Computed values

Compound & Symmetry & Method & Cell volume per atom [Å³ per atom] & experimental value \\
\hline
CaTi$_6$O$_{12}$ & C2/m, No. 12 & DFT (r2SCAN) & 11.9 & - \\
CoCuBeSi & F-43m, No. 216 & DFT (r2SCAN) & 10.1 & - \\
CsRaBiTeO$_6$ & P4/nmm, No. 129 & DFT (r2SCAN) & 16.2 & - \\
Zr$_6$Au$_3$C$_4$ & R-3m, No. 166 & DFT (PBEsol) & 15.6 & - \\
Mg3GeS4 & Pmmn & hybrid DFT (HSE06) & 21.9 & - \\
Cs$_8$Li$_5$Cu$_3$Te$_8$ & P222, No. 16 & HSE06+D3 & 30.8 & - \\
Cu$_5$Sb$_2$ & R-3m, No. 166 & DFT (r2SCAN) & 17.9 & - \\
Ti2Ta2Ni11Te & I-4m2 & DFT (r2SCAN) & 13.2 & - \\
SrZr$_2$N$_3$ & P6$_3$mc, No. 186 & DFT (r2SCAN) & 13.7 & - \\
KLaTe$_2$ & I4/mcm, No. 140 & r2SCAN+rVV10 & 35.7 & KLaTe2 (R-3m): volume = 38.36 Å³/atom (diffraction) \\
Be2SnSiSbAs3 & P2221 & r2SCAN+rVV10 & 21.8 & - \\
BaPt$_2$Zn$_2$ & I4/mmm, No. 139 & DFT (r2SCAN) & 20.9 & - \\
GaAs & - & DFT (r2SCAN) & 22.8 & volume = 22.59 Å³/atom (diffraction) \\
CuTa$_{12}$Mo$_{11}$O$_{48}$ & Fmm2, No. 42 & r2SCAN+U & 11.9 & - \\
BaNi$_2$B$_2$ & Cmcm, No. 63 & DFT (PBEsol) & 15.8 & - \\
Ba$_2$Nb$_4$O$_7$ & I4/mmm, No. 139 & DFT (PBEsol) & 14.2 & - \\
Na$_2$ZnNiO$_4$ & P4$_1$22, No. 91 & DFT (r2SCAN) & 9.9 & - \\
Na$_2$SiAs$_2$ & Ibam, No. 72 & r2SCAN+rVV10 & 23.5 & - \\
Bi$_3$NiGe$_2$Sb$_3$O$_{18}$ & P321, No. 150 & DFT (r2SCAN) & 12.6 & - \\
Zr$_2$HTe & P4/nmm, No. 129 & r2SCAN+rVV10 & 18.9 & - \\
ScGa3O6 & Cm & DFT (r2SCAN) & 11.2 & - \\
BiReO5 & P-1 & r2SCAN+rVV10 & 16.6 & - \\
Ca$_2$Hf$_7$O$_{16}$ & P-31c, No. 163 & DFT (r2SCAN) & 12.2 & Ca2Hf7O16 (R-3): volume = 12.21 Å³/atom (diffraction) \\
WBS$_4$ & P2$_1$, No. 4 & HSE06+D3 & 18.4 & - \\
TlNiAlBr$_6$ & P-1, No. 2 & DFT (r2SCAN) & 32.7 & - \\
RbKPdTeO$_5$ & P2$_1$/m, No. 11 & DFT (r2SCAN) & 15.1 & - \\
Si4O7Te & P-62c & DFT (r2SCAN) & 20.8 & - \\
Ta12Nb12In7C12 & P-6m2 & DFT (r2SCAN) & 15.1 & - \\
Ba$_2$Co$_2$O$_5$ & Imma, No. 74 & r2SCAN+U & 14.3 & - \\
AlVO$_4$ & P3$_1$21, No. 152 & DFT (r2SCAN) & 15.5 & - \\
Ruddlesden–Popper NaLaTiO$_4$ & - & DFT (r2SCAN) & 13.2 & - \\
Li$_2$B$_3$C$_2$N & Cmcm, No. 63 & DFT (r2SCAN) & 8.3 & - \\